Simulation summary

| compound | space group | system | theory | result | experiment |
|---|---|---|---|---|---|
| HgZn$_{2}$S$_{3}$ | Fdd2 | - | HSE | theoretical direct band gap 2.15 eV; theoretical band-gap energy (incl. SOC) 2.13 eV | - |
| AcIr$_{3}$Ga$_{2}$(21$\bar{3}$1) | P6/mmm | - | r²SCAN | surface energy σ 1.7 J/m² | - |
| Zn$_{2}$InGaO$_{5}$(10$\bar{1}$0) | P6$_{3}$/mmc | - | r²SCAN | surface energy σ 1.1 J/m² | - |
| TbRh2Ge2 | I4/mmm | - | r²SCAN | modulus of rigidity 72 GPa; tensile modulus 186 GPa | - |
| Cu$_{2}$GaBO$_{4}$ | I$\bar{4}$ | - | r²SCAN | heat of formation -1.5 eV per atom | - |
| Ba$_{2}$V$_{3}$O$_{9}$(001) | P2$_{1}$ | - | r2SCAN+U | energy of adsorption of H$_{2}$O at a metal or metalloid ion site -0.87 eV; energy of adsorption of NH$_{3}$ at a metal or metalloid ion site -0.63 eV; cation-site adsorption energy of H$_{2}$O relative to that of NH$_{3}$ -0.23 eV | - |
| Gd$_{3}$Ta$_{12}$SbO$_{36}$ | Cm | - | HSE | theoretical band-gap energy (incl. SOC) 4.02 eV | - |
| Bi4SnTe7 | P-3m1 | (0001) surface | RPBE | energy of hydrogen adsorption with the revised Perdew–Burke–Ernzerhof (RPBE) functional 1.13 eV | - |
| Sr$_{2}$OCl$_{2}$ | Ibam | substitutional Ti on the Sr site | the study of a defect in HSE06 (with r2SCAN+rVV10's lattice and size correction) | donor level below the CBM (HSE06) 1.10 eV; HSE06 energy separation between the deepest defect level and the nearest band edge 2.33 eV | - |
| YSi2 | I4/mmm | - | r²SCAN | V/N 19 Å^3/atom | YSi2 (P6/mmm): volume 17.53 Å³/atom (diffraction) |
| PrHI$_{2}$ | R3m | neutral missing Pr atom, in the praseodymium-rich limit | r²SCAN | defect formation energy 8.1 eV | - |
| GeSiS3 | P21/c | (100) surface | HSE06, as a correction to r2SCAN+rVV10 | ionisation potential at the HSE06 level 6.36 eV; hybrid-functional (HSE06) electron affinity at the most stable facet 3.46 eV | - |
| NaSmTe$_{2}$ | R$\bar{3}$m | - | r2SCAN+rVV10 | heat of formation -1.6 eV per atom | - |
| AgIn2AsTe2 | I-4m2 | - | r²SCAN | ΔE for the lowest-energy site swap of two unlike atoms 0.64 eV | - |
| Pr$_{2}$InGe$_{2}$(211) | P4/mbm | - | r²SCAN | surface energy σ 0.9 J/m² | - |
| ScTaOs2 | Fm-3m | - | r²SCAN | heat of formation -0.6 eV per atom | - |
| BiTiNbO$_{6}$ | Pna2$_{1}$ | - | HSE | theoretical bandgap 3.7 eV | - |
| Ag24IrP7Te32 | P1 | - | r2SCAN+rVV10 | bulk modulus 35 GPa | - |
| ZrNb$_{7}$Ga$_{24}$ | P4/mmm | - | r²SCAN | ρ 7.91 g cm⁻³; E$_{hull}$ (compound itself excluded from the hull) 1 meV atom⁻¹; crystal binding energy relative to isolated atoms 4.08 eV per atom; N(E$_{F}$) 0.16 per eV per atom | - |
| PrPt4In | F-43m | (111) surface | r²SCAN | surface energy σ 1.3 J/m² | - |
| Ag2S | P21/c | - | LDA | ρ 7.75 g cm⁻³; E$_{hull}$ (compound itself excluded from the hull) 31 meV atom⁻¹ | density 7.2 g/cm³ (acanthite) |
| BaSr$_{3}$Ti$_{4}$O$_{12}$ | I4mm | substitutional Lu on the Ti site | the study of a defect (r2SCAN, along one configuration coordinate) | defect luminescence FWHM at 300 K 0.65 eV; Huang-Rhys factor of the defect 17.3 | - |
| ScZnGa$_{2}$ | P4/mmm | - | LDA | ρ 6.67 g cm⁻³; E$_{hull}$ (compound itself excluded from the hull) -3 meV atom⁻¹; N(E$_{F}$) 0.28 per eV per atom | - |
| Mg$_{2}$Cd$_{2}$Te$_{3}$Se(11$\bar{1}$) | C2 | - | r2SCAN+rVV10 | surface energy σ 0.4 J/m² | - |
| Ag$_{4}$Sn | I4/m | - | r²SCAN | modulus of rigidity 23 GPa; tensile modulus 63 GPa | - |
| CaV$_{2}$O$_{6}$(20$\bar{1}$) | C2/m | - | r²SCAN | VBM depth below vacuum 8.5 eV | - |
| Ag$_{2}$ZnIn$_{2}$S$_{5}$ | Cm | - | DD-r2SCANH with spin-orbit coupling | lowest direct band-to-band transition energy minus band gap in DD-r2SCANH 0.00 eV | - |
| Sr$_{16}$Ni$_{15}$MnO$_{48}$ | Cm | - | r2SCAN+U | bulk modulus 95 GPa | - |
| InGaSnTe | Cc | - | r2SCAN+rVV10 | heat of formation -0.2 eV per atom | - |
| Zr2Te | Pnma | - | r²SCAN | ρ 7.45 g cm⁻³; E$_{hull}$ (compound itself excluded from the hull) 1 meV atom⁻¹; crystal binding energy relative to isolated atoms 5.29 eV per atom; N(E$_{F}$) 0.63 per eV per atom | - |
| Sr$_{4}$Hf$_{3}$SnO$_{12}$ | P$\bar{1}$ | - | an optimally tuned hybrid with spin-orbit coupling | theoretical bandgap 6.8 eV | - |
| theta-CuAl2 | I4/mcm | interstitial P | r²SCAN | binding energy E$_{b}$ of one inserted P atom -0.86 eV; partial atomic volume of a single added P atom 23.7 Å3; P-induced change in net cell magnetic moment (one atom added) 0.00 μB | - |